Cs3NdCr3O12 (C2/c): calculated and measured properties

Volume. Calculations give 19.14 Å³/atom with DFT (r2SCAN). In the lab it is 18.92 Å³/atom (diffraction).